Calculated properties

Task: estimate the r2SCAN result for BiCaHZn in No. 156.
Answer: lattice parameter a 4.418 Å, lattice parameter c 4.902 Å, crystal density 6.321 g/cc, mean nearest-neighbor separation 2.145 Å and average bond length from Bi to its 3 closest atoms 2.695 Å

Q: What does r2SCAN give for Al9Nb2Ti in No. 69?
A: The lattice parameter a is 5.417 Å, the cell parameter along the b axis is 8.584 Å, the lattice parameter c is 16.24 Å, the crystal density is 4.190 g/cc, the mean nearest-neighbor separation is 2.699 Å and the shortest center-to-vertex distance in the Ti coordination polyhedron is 2.684 Å.

Task: estimate the r²SCAN+D3(BJ) result for BiSb3STe5 in Pm (+2.4% uniaxial strain along [001]).
Answer: lattice parameter a 7.328 Å, cell parameter along the b axis 4.216 Å, lattice parameter c 10.81 Å, crystal density 6.349 g/cc, mean nearest-neighbor separation 2.919 Å and shortest center-to-vertex distance in the Bi coordination polyhedron 2.947 Å

Task: estimate the r2SCAN result for HgPb3Se3Te in No. 160.
Answer: lattice parameter a 10.24 Å, lattice parameter c 8.551 Å, crystal density 7.612 g/cc, mean nearest-neighbor separation 2.773 Å, shortest center-to-vertex distance in the Pb coordination polyhedron 2.837 Å and maximum distance from Pb to its first-shell neighbors 3.567 Å

Q: What does r2SCAN give for ordered RhCd0.5Hg1.5 in No. 65 (uniaxial [010] strain of +3%)?
A: The lattice parameter a is 4.197 Å, the cell parameter along the b axis is 13.27 Å, the lattice parameter c is 3.912 Å, the crystal density is 14.03 g/cc, the mean nearest-neighbor separation is 2.842 Å and the shortest center-to-vertex distance in the Cd coordination polyhedron is 2.869 Å.

Q: What does r2SCAN give for BiNi6V in No. 123 (-3% biaxial strain parallel to (001))?
A: The lattice parameter a is 3.549 Å, the lattice parameter c is 7.590 Å, the crystal density is 10.63 g/cc, the mean nearest-neighbor separation is 2.469 Å, the shortest center-to-vertex distance in the Bi coordination polyhedron is 2.510 Å and the maximum distance from Bi to its first-shell neighbors is 2.748 Å.

Q: What does r2SCAN give for SiGe in Cm (at 3 GPa)?
A: The lattice parameter a is 12.87 Å, the cell parameter along the b axis is 3.881 Å, the lattice parameter c is 5.489 Å, the crystal density is 4.046 g/cc and the mean nearest-neighbor separation is 2.355 Å.

Q: What does HSE06 give for GeTe4Zn2 in No. 121?
A: The lattice parameter a is 6.163 Å, the lattice parameter c is 11.55 Å, the crystal density is 5.402 g/cc and the mean nearest-neighbor separation is 2.618 Å.

Task: estimate the r²SCAN+D3(BJ) result for AuPS2 in Cm.
Answer: lattice parameter a 11.52 Å, cell parameter along the b axis 3.585 Å, lattice parameter c 4.294 Å, crystal density 5.616 g/cc, mean nearest-neighbor separation 2.086 Å and interaxial angle β in the conventional cell 103.2 °

Q: What does r2SCAN give for Al4Ni2TaTi in No. 25?
A: The lattice parameter a is 2.890 Å, the cell parameter along the b axis is 4.366 Å, the lattice parameter c is 9.073 Å, the crystal density is 6.588 g/cc, the mean nearest-neighbor separation is 2.547 Å and the shortest center-to-vertex distance in the Ni coordination polyhedron is 2.431 Å.

Task: estimate the r2SCAN result for PdTi5 in No. 65 (uniaxial [100] strain of +1%).
Answer: lattice parameter a 4.454 Å, cell parameter along the b axis 13.83 Å, lattice parameter c 3.215 Å, crystal density 5.799 g/cc, mean nearest-neighbor separation 2.733 Å and shortest center-to-vertex distance in the Pd coordination polyhedron 2.710 Å

Q: What does r2SCAN give for BiCu3Se4 in No. 121?
A: The lattice parameter a is 5.735 Å, the lattice parameter c is 11.37 Å, the crystal density is 6.357 g/cc, the mean nearest-neighbor separation is 2.438 Å and the average bond length from Cu to its 4 closest atoms is 2.399 Å.

Task: estimate the r2SCAN result for D03 Fe3Ga.
Answer: lattice parameter a 5.794 Å, crystal density 8.102 g/cc, mean nearest-neighbor separation 2.509 Å, shortest center-to-vertex distance in the Fe coordination polyhedron 2.509 Å and maximum distance from Fe to its first-shell neighbors 2.509 Å
Measurements on Fe3Ga (Fm-3m) find a = 5.812 Å.

Q: What does r2SCAN give for tantalum monophosphide in No. 109 (+1.6% biaxial strain parallel to (001))?
A: The lattice parameter a is 3.375 Å, the lattice parameter c is 11.25 Å, the crystal density is 10.98 g/cc, the mean nearest-neighbor separation is 2.532 Å, the shortest center-to-vertex distance in the P coordination polyhedron is 2.532 Å and the maximum distance from P to its first-shell neighbors is 2.560 Å.
As measured, unstrained TaP (I41md) has a density of 11.143 g/cm³ (X-ray). As measured, unstrained TaP (body-centred tetragonal, non-centrosymmetric, I41md) has a = 3.32, c = 11.34 Å (single crystal, 300 K, x-ray diffraction).

Task: estimate the r2SCAN result for Fe2Mg2Y in No. 139.
Answer: lattice parameter a 4.143 Å, lattice parameter c 11.54 Å, crystal density 4.177 g/cc and mean nearest-neighbor separation 2.577 Å

Task: estimate the r2SCAN result for Cs2Pb2BrCl5 in Cm.
Answer: lattice parameter a 14.55 Å, cell parameter along the b axis 4.378 Å, lattice parameter c 11.00 Å, crystal density 4.441 g/cc, mean nearest-neighbor separation 3.026 Å and interaxial angle β in the conventional cell 90.37 °

Task: estimate the r2SCAN result for B1 scandium monoselenide.
Answer: lattice parameter a 5.460 Å, crystal density 5.057 g/cc, mean nearest-neighbor separation 2.730 Å, shortest center-to-vertex distance in the Se coordination polyhedron 2.730 Å and maximum distance from Se to its first-shell neighbors 2.730 Å
Measurements on it find a = 5.398 Å (NaCl type, 298 K).

Q: What does PBEsol give for ordered AlP0.75Sb0.25 in No. 38 (uniaxial [100] strain of -1%)?
A: The lattice parameter a is 3.942 Å, the cell parameter along the b axis is 7.983 Å, the lattice parameter c is 11.33 Å, the crystal density is 3.005 g/cc, the mean nearest-neighbor separation is 2.402 Å and the shortest center-to-vertex distance in the Sb coordination polyhedron is 2.551 Å.

Task: estimate the PBEsol result for Mg2GeO4 in Fd-3m (at 6 GPa).
Answer: lattice parameter a 8.171 Å, crystal density 4.511 g/cc, mean nearest-neighbor separation 1.851 Å, shortest center-to-vertex distance in the Mg coordination polyhedron 2.039 Å, maximum distance from Mg to its first-shell neighbors 2.039 Å and volume change -3.217 %
Experiment gives Mg2GeO4 (spinel, Fd-3m) at ambient pressure a = 8.23 Å and a density of 4.38 g/cm³.

Task: estimate the r2SCAN result for Ag2Au4La in No. 139.
Answer: lattice parameter a 7.236 Å, lattice parameter c 5.406 Å, crystal density 13.40 g/cc and mean nearest-neighbor separation 2.835 Å

Task: estimate the r2SCAN result for wurtzite beryllium monoxide (uniaxial [0001] strain of -2.25%).
Answer: lattice parameter a 2.704 Å, lattice parameter c 4.277 Å, crystal density 3.066 g/cc, mean nearest-neighbor separation 1.628 Å, shortest center-to-vertex distance in the O coordination polyhedron 1.628 Å and maximum distance from O to its first-shell neighbors 1.643 Å
Experiment gives unstrained BeO (alpha, P63mc) a = 2.698, c = 4.377 Å (298 K). Experiment gives unstrained BeO (wurtzite, P63mc) a density of 3.01 g/cm³ (X-ray density).

Task: estimate the r2SCAN result for zinc-blende MgSe in F-43m.
Answer: lattice parameter a 5.939 Å, crystal density 3.275 g/cc, mean nearest-neighbor separation 2.571 Å and average bond length from Se to its 4 closest atoms 2.571 Å
Experimentally, MgSe (phase not stated) has a density of 4.21 g/cm³.

Task: estimate the r²SCAN+rVV10 result for AlB3N4 in No. 6 (uniaxial [001] strain of -1.5%).
Answer: lattice parameter a 4.457 Å, cell parameter along the b axis 2.627 Å, lattice parameter c 5.130 Å, crystal density 3.216 g/cc, mean nearest-neighbor separation 1.539 Å and shortest center-to-vertex distance in the N coordination polyhedron 1.471 Å

Task: estimate the HSE06 result for AgBr6Ca2Li in No. 146.
Answer: lattice parameter a 7.184 Å, lattice parameter c 19.70 Å, crystal density 3.816 g/cc, mean nearest-neighbor separation 2.791 Å, shortest center-to-vertex distance in the Br coordination polyhedron 2.712 Å and maximum distance from Br to its first-shell neighbors 3.051 Å

Q: What does r2SCAN give for WMoSiGe3 in Cm (-1% uniaxial strain along [100])?
A: The lattice parameter a is 8.650 Å, the cell parameter along the b axis is 3.298 Å, the lattice parameter c is 6.593 Å, the crystal density is 10.01 g/cc, the mean nearest-neighbor separation is 2.621 Å and the shortest center-to-vertex distance in the Ge coordination polyhedron is 2.592 Å.

Q: What does r2SCAN give for Ag3BiTe4 in No. 12?
A: The lattice parameter a is 11.79 Å, the cell parameter along the b axis is 8.538 Å, the lattice parameter c is 4.438 Å, the crystal density is 7.758 g/cc, the mean nearest-neighbor separation is 2.863 Å and the interaxial angle β in the conventional cell is 90.04 °.

Task: estimate the HSE06 result for ScAgCr2O8 in I-4m2 (at 2.5 GPa).
Answer: lattice parameter a 6.973 Å, lattice parameter c 6.022 Å, crystal density 4.365 g/cc, mean nearest-neighbor separation 1.733 Å, shortest center-to-vertex distance in the Ag coordination polyhedron 2.296 Å and maximum distance from Ag to its first-shell neighbors 2.519 Å

Q: What does r2SCAN give for ordered Ge1.5Si1.5C in No. 25 (at p = 6 GPa)?
A: The lattice parameter a is 3.468 Å, the cell parameter along the b axis is 3.507 Å, the lattice parameter c is 9.962 Å, the crystal density is 4.470 g/cc, the mean nearest-neighbor separation is 2.104 Å and the shortest center-to-vertex distance in the Si coordination polyhedron is 1.988 Å.

Task: estimate the r2SCAN result for ordered Sc0.25Ga0.25Al0.5N in No. 25 (-1% biaxial strain parallel to (001)).
Answer: lattice parameter a 3.163 Å, cell parameter along the b axis 6.341 Å, lattice parameter c 4.589 Å, crystal density 4.053 g/cc, mean nearest-neighbor separation 1.927 Å and shortest center-to-vertex distance in the Al coordination polyhedron 1.900 Å

Task: estimate the r2SCAN result for In3BN3P in P3m1 (+2% biaxial strain in the (11-20) plane).
Answer: lattice parameter a 3.489 Å, lattice parameter c 11.74 Å, crystal density 5.842 g/cc, mean nearest-neighbor separation 2.005 Å, shortest center-to-vertex distance in the In coordination polyhedron 2.161 Å and maximum distance from In to its first-shell neighbors 2.175 Å

Q: What does r2SCAN give for Sc3Zr in No. 25?
A: The lattice parameter a is 3.291 Å, the cell parameter along the b axis is 5.137 Å, the lattice parameter c is 5.746 Å, the crystal density is 3.866 g/cc and the mean nearest-neighbor separation is 3.189 Å.

Task: estimate the r2SCAN result for AgAlMg in No. 74.
Answer: lattice parameter a 5.500 Å, cell parameter along the b axis 5.325 Å, lattice parameter c 7.396 Å, crystal density 4.880 g/cc, mean nearest-neighbor separation 2.800 Å and average bond length from Ag to its 12 closest atoms 2.907 Å